DFT results

With r2SCAN+D3(BJ), we obtain for TaNb₃Se₂ (space group P4mm) (biaxial ε_∥ = -1.5%, (001) plane) (remark: without LO-TO splitting) a highest zone-center phonon of 254 cm-1.

With DFT (r2SCAN), we obtain for AlSiCN (space group P3m1) (biaxial ε_∥ = +1.2%, (0001) plane) (remark: without LO-TO splitting) a highest zone-center phonon of 783 cm-1.

With DFT (PBEsol), we obtain for ZrWFe₂ (space group P4/mmm) (remark: without LO-TO splitting) a highest zone-center phonon of 218 cm-1.

With hybrid DFT (HSE06), we obtain for delafossite AgInO₂ (space group R3̄m) (uniaxial ε_[11̄00] = +2.4%, ε_⊥ = 0) (remark: without LO-TO splitting) a highest zone-center phonon of 600 cm-1. In experiments on unstrained AgInO2 (3-layer polytype, R-3m), the highest zone-centre phonon is 614 cm⁻¹ (powder, Raman).